## trigonal Hf2WS5Te (space group P3m1, trigonal)
MACE-MPA-0 (machine-learned potential) results
remark: doubtful: it includes the strain energy of another functional's geometry
ΔE_f: -0.99 eV per atom

## LaTlS2 (space group R-3m), on the lattice of LaTlSe2
DFT (LDA) results
hole effective mass (harmonic mean over directions): 0.430 m₀

## rhombohedral La4Zn2Al (space group R-3m, rhombohedral)
DFT-HSE06 results
volume: 29.5 Å³/atom

## PbHg2MgTe4 (space group R3m)
DFT (LDA) results
CBM effective mass: 0.10 m₀

## orthorhombic NiAgCuAl (space group Pmmm, orthorhombic), +3% biaxial strain in (001), no Poisson relaxation
DFT-r2SCAN results
DOS within ~0.2 eV of E_F: 0.431 states/eV per atom
mean Fermi velocity ⟨v_F⟩: 5.951 10⁵ m/s
strain energy: 23.01 meV/atom
half-trace of the in-plane stress tensor (compression negative): 8.736 GPa

## rhombohedral TiVN2 (space group R-3m, rhombohedral), uniaxial [11-20] strain of +2.4%, laterally clamped
PBEsol+DMFT results
largest local d moment surviving at long times in the paramagnet: 0.973 μ_B
max. d-shell μ_inst: 2.009 μ_B
quasiparticle mass renormalisation: 2.197

## cubic Ba2UCdO6 (space group Fm-3m, cubic)
MACE-MPA-0+D3(BJ) (machine-learned potential) results
volume: 16.5 Å³/atom

## tetragonal Hf5Ru3 (space group P4/mmm, tetragonal), constrained to the Ti5Ru3 lattice
PET-OMAD-S (machine-learned potential) results
compression modulus: 335 GPa

## ε-Ag3Sn, +1.5% shear, axes [010] and [001]
OFR2 results
DOS within ~0.2 eV of E_F: 0.285 states/eV per atom

## Pb2Hg2SSe3 (space group P3m1)
DFT (LDA) results
remark: doubtful: it includes the strain energy of another functional's geometry
ΔE_f: -0.24 eV per atom

## monoclinic Ti2W5 (space group C2/m, monoclinic), +1.6% strain applied along the [010] axis
DFT-r2SCAN results
a: 9.987 Å
lattice parameter b: 3.224 Å
length of lattice vector c: 7.065 Å
D_calc: 14.96 g/cm^3
⟨d_NN⟩: 2.719 Å
shortest Ti nearest-neighbour distance: 2.751 Å

## monoclinic In5N2As2Sb (space group Cm, monoclinic)
PET-MAD-S 1.6 (machine-learned potential) results
Voigt–Reuss–Hill shear modulus: 29.91 GPa
isotropic Young's modulus in the Voigt–Reuss–Hill (VRH) scheme: 78.81 GPa
Poisson's ratio (Voigt–Reuss–Hill average): 0.318
estimated Vickers hardness (empirical correlation): 4.516 GPa
isotropic aggregate V_P: 4.236 km s⁻¹
speed of sound (shear waves, polycrystal): 2.190 km s⁻¹

## tetragonal TiNbSb (space group I4/mmm, tetragonal)
PET-OMat-S (machine-learned potential) results
volume: 19.8 Å³/atom

## Ba2CuAgSb2 (space group P-6m2), +2% uniaxial strain along [11-20]
DFT-r2SCAN results
volume: 30.9 Å³/atom

## trigonal MgCd3SSe3 (space group P3m1, trigonal)
DFT-PBEsol results
volume: 26.7 Å³/atom

## β-Ga2O3
DFT-PBEsol results
volume: 10.6 Å³/atom
experiment: volume = 10.44 Å³/atom (273 K, diffraction)